How well do first-principles methods describe C5H8N2S (Cmcm)?

Volume: calculated: r2SCAN+rVV10 9.42 Å³/atom | expt.: 10.11 Å³/atom (296 K, diffraction)